1. Ag2CuAsO4 in P1: HSE06 hybrid DFT computed widest DOS gap near the Fermi level EF 1.144 eV, computed E_LUMO − E_HOMO 1.144 eV
2. Ca3SiO in Imma, K substituting for Ca (11-fold site), 1 in 18: HSE06 hybrid DFT computed widest DOS gap near the Fermi level EF 0.461 eV, computed E_LUMO − E_HOMO 0.000 eV [experiment: undoped Ca3SiO (Imma): band gap = 0.87 eV (powder, diffuse reflectance)]
3. BaSrBiAt in R3m: GGA-PBEsol computed widest DOS gap near the Fermi level EF 0.828 eV, computed E_LUMO − E_HOMO 0.828 eV
4. MgHf2O5 in Cmc21, neutral Hf-on-Mg antisite, 32-atom cell: HISS computed widest DOS gap near the Fermi level EF 5.036 eV, computed E_LUMO − E_HOMO 1.754 eV